Calculated properties

SrCdCu4O6 (Pmm2), +2.4% biaxial strain in the (001) plane by DFT-PBEsol (remark: without LO-TO splitting) => maximum zone-center phonon frequency (no LO-TO splitting) 607 cm-1
RhW (No. 51) by DFT-r2SCAN => calculated bandgap energy 0.00 eV [experiment: RhW (phase not stated): band gap 0 eV (a metal, no gap)]
MnPd2In (Fm-3m), +1.5% biaxial strain in the (001) plane, other dimensions held by DFT-HSE06 => DOS near EF (about ±0.2 eV) 0.343 states/eV per atom, spin polarization ratio near the Fermi energy -12.22 %, largest local magnetic moment (spin contribution) 4.564 Bohr magnetons, ΔE vs. the undeformed cell 5.397 meV per atom, average in-plane stress (σxx + σyy)/2 (tensile > 0) 3.490 GPa [experiment: unstrained MnPd2In (Fm-3m): ordered moment 4.3 μB (powder, for Mn, neutron diffraction)]
N4SiSnZn2 (No. 82), +1% (001) biaxial strain by MACE-MPA-0 (machine-learned potential) => average volume per atom 12.3 Å3/atom
Hg2SeTe (No. 160) by rVV10 => average volume per atom 27.9 Å3/atom
SiCl4 (C2/c), at 3 GPa by rVV10 (remark: without LO-TO splitting) => maximum zone-center phonon frequency (no LO-TO splitting) 602 cm-1
ScInAuAl (Pmmm) by TM => DOS near EF (about ±0.2 eV) 0.425 states/eV per atom
La2InCu (Fm-3m), on the lattice of La2AgCu by DFT (LDA) => DOS near EF (about ±0.2 eV) 1.101 states/eV per atom, mean magnitude of the group velocity on the Fermi surface 2.961 10⁵ m/s
CuIn2PSe2 (No. 119) by PET-OMat-S (machine-learned potential) => frequency of the lowest Γ-point optical mode (negative values denote imaginary frequencies) 49.81 cm-1, orientation-averaged phonon thermal conductivity at 300 K 8.617 W m⁻¹ K⁻¹, phonon thermal conductivity perpendicular to the c-axis at 300 K 9.442 W m⁻¹ K⁻¹, direction-averaged lattice contribution to the thermal conductivity at 300 K with every element isotopically pure 8.669 W m⁻¹ K⁻¹
AgCuIn2S4 (No. 121) by DFT-PBEsol (remark: without LO-TO splitting) => maximum zone-center phonon frequency (no LO-TO splitting) 322 cm-1
FeIn (No. 191) by PBEsol+SOC => DOS near EF (about ±0.2 eV) 0.797 states/eV per atom, largest local magnetic moment (spin contribution) 2.150 Bohr magnetons, highest atom-resolved orbital moment mL in absolute value 0.071 Bohr magnetons
AlSbSeSi (No. 156) by r2SCAN+D4 => electron band mass 0.43 m0
luzonite-type Ga3InN4, uniaxially strained by -1% along [110] by DFT (LDA) => calculated lowest direct bandgap 1.082 eV [experiment: In0.25Ga0.75N (alloy, wurtzite, P63mc): band gap 2.71 eV (film, spectroscopic ellipsometry)]
SrTiO3 (strontium titanate) (No. 161) by r2SCAN+D3(BJ) => frequency of the lowest Γ-point optical mode (negative values denote imaginary frequencies) 22.98 cm-1, ⟨ε∞⟩ 5.541, directionally averaged long-wavelength refractive index 2.354, extraordinary minus ordinary refractive index -0.020 [experiment: SrTiO3 (cubic, Pm-3m): refractive index 2.409 (at 589 nm, synthetic); SrTiO3 (perovskite, Pm-3m): electronic permittivity 5.2; SrTiO3 (phase not stated): size of the birefringence 0.0024 (single crystal, fully 18O-substituted, approximate low-temperature maximum, under 1.40 kV/cm along [110], rotating analyzer)]
IrSi2 (No. 225) by vdW-DF2 => DOS near EF (about ±0.2 eV) 0.433 states/eV per atom, mean magnitude of the group velocity on the Fermi surface 6.933 10⁵ m/s, polarization-averaged intraband plasma energy 6.276 eV, product of resistivity and electron mean free path, averaged over directions 9.724 10⁻¹⁶ Ω m²
TlPbGaBr6 (P3) by MS2 => ΔHf -0.88 eV per atom